1. Ba3GeS4 [Pm-3m]: HSE06@PBE (remark: doubtful: the k-mesh, or the interpolation on it, may be too coarse) calculated band gap 1.94 eV
2. NbCrCN [P3m1]: MACE-MPA-0 (machine-learned potential) elastic constant C44 119.4 GPa, Poisson's ratio (Hill average) 0.302, longitudinal speed of sound in a polycrystal 7.437 km/s, transverse speed of sound in a polycrystal 3.963 km/s, elastic Debye temperature 616.5 K
3. GaB2N2P [P3m1]: MACE-MPA-0 (machine-learned potential) elastic constant C44 98.37 GPa, Poisson's ratio (Hill average) 0.312, Vickers hardness (empirical estimate) 11.87 GPa, longitudinal speed of sound in a polycrystal 8.245 km/s, transverse speed of sound in a polycrystal 4.309 km/s, elastic Debye temperature 670.0 K
4. In3GaSe4 [P3m1], -2% biaxial strain in the (0001) plane: r2SCAN+D4 mean electron effective mass 0.13 m_e
5. HfNbC2 [C2/c]: PBE density 10.35 g/cm³, mean distance to the nearest neighbour 2.265 Å, lattice constant a 6.449 Å, lattice constant b 12.88 Å, lattice constant c 5.586 Å, β of the conventional cell 125.2 °
6. Hg2MgS2Se [I-4m2]: rSCAN (remark: doubtful: it includes the strain energy of another functional's geometry) formation energy -0.73 eV/atom
7. Cd2Ga2O5 [P-3m1], at 4 GPa: PBEsol calculated smallest direct gap 0.842 eV
8. SrMg4Hf [P-6m2]: LDA density 4.097 g/cm³, mean distance to the nearest neighbour 2.986 Å, lattice constant a 5.924 Å, lattice constant c 9.693 Å, mean distance from the Hf site to its first shell of neighbours 2.833 Å
9. La2CdSn [Amm2]: RPBE density of states within about 0.2 eV of the Fermi level 1.347 states/eV per atom, mean Fermi velocity 1.801 10⁵ m/s
10. Ag2Cu3InSn2 [Pm]: r2SCAN shortest distance from In to its first shell of neighbours 2.737 Å, longest distance from In to its first shell of neighbours 3.111 Å
11. TiMoS4 [P-6m2], at 4 GPa: LDA volume 16.3 Å³/atom
12. InSe [Pnnm]: HSE06@PBE calculated smallest direct gap 1.798 eV; vs lab value: InSe (hexagonal layered): smallest direct gap 1.4 eV
13. Ba2TeSeO6 [Pm]: PBEsol lattice constant a 4.592 Å, lattice constant b 5.789 Å, lattice constant c 6.911 Å, density 5.445 g/cm³, mean distance to the nearest neighbour 1.987 Å, β of the conventional cell 106.6 °
14. TiAl2 [Cmmm], -1% uniaxial strain along [010]: PBE (remark: without LO-TO splitting) highest zone-center phonon frequency 348 cm-1
15. W5Mo2 [Fmmm]: EAM (force field) (remark: without LO-TO splitting) highest zone-center phonon frequency 260 cm-1
16. Cd2SeTe [R3m], +3% biaxial strain in the (0001) plane: PET-OMat-S (machine-learned potential) lowest optical phonon at the zone centre (negative if imaginary) 32.37 cm⁻¹
17. Ca2Cu2CrO5 [Cmmm]: r2SCAN net magnetic moment 0.00 μB/atom
18. PtNiGeSi [Pm]: PBE volume 14.6 Å³/atom
19. PtNiAl2 [P4/mmm], +3.38% shear strain between [010] and [001]: r2SCAN density of states within about 0.2 eV of the Fermi level 0.363 states/eV per atom, mean Fermi velocity 7.913 10⁵ m/s, energy relative to the unstrained cell 5.091 meV/atom, shear stress 3.726 GPa
20. InB3N4 [Imm2]: PET-MAD-S 1.6+D3(BJ) (machine-learned potential) volume 11.7 Å³/atom
21. SnPtS2Se2, nanosheet, +2% uniaxial strain in its plane, at right angles to a shortest lattice vector, other dimensions held: MACE-MPA-0+D3(BJ) (machine-learned potential) energy relative to the unstrained cell 3.488 meV/atom, uniaxial stress, positive in tension 1.427 N/m
22. CuPt-type InAlP2: rev-vdW-DF2 volume 23.4 Å³/atom
23. SiGe [C2/m], -1.5% biaxial strain in the (100) plane: PBE volume 21.6 Å³/atom
24. MgHgBi [F-43m]: PBE density of states within about 0.2 eV of the Fermi level 0.594 states/eV per atom
25. anatase TiO2 [I41/amd], +2% biaxial strain in the (001) plane, other dimensions held: r2SCAN+D3(BJ) (remark: without LO-TO splitting) highest zone-center phonon frequency 583 cm-1; vs lab value: unstrained TiO2 (anatase, I41/amd): highest zone-centre phonon 639 cm⁻¹ (powder, Raman)
26. VAs [P63/mmc]: r2SCAN (remark: doubtful) mean Fermi velocity 2.078 10⁵ m/s
27. ScTeI, sheet: WC+SOC calculated band gap 0.97 eV
28. AuCuGe2 [P-3m1], +1% biaxial strain in the (10-10) plane: PET-MAD-S 1.6 (machine-learned potential) energy relative to the unstrained cell 1.568 meV/atom, mean in-plane stress, positive in tension 1.291 GPa
29. Sr3V7B2 [P63/mmc]: PBE net magnetic moment 0.28 μB/atom
30. Sn2SbVO6 [Pmm2]: PBE net magnetic moment 0.07 μB/atom
31. In2Ga2SSe3 [P3m1], -3% biaxial strain in the (0001) plane, other dimensions held: PBE+D3(BJ) hole mass (harmonic mean over directions) 0.384 m_e, energy relative to the unstrained cell 16.56 meV/atom, mean in-plane stress, positive in tension -3.457 GPa
32. Sc2InGaN4 [P4/mmm]: PBEsol density 6.104 g/cm³, mean distance to the nearest neighbour 2.148 Å, lattice constant a 3.167 Å, lattice constant c 8.966 Å, mean distance from the Ga site to its 6 nearest neighbours 2.194 Å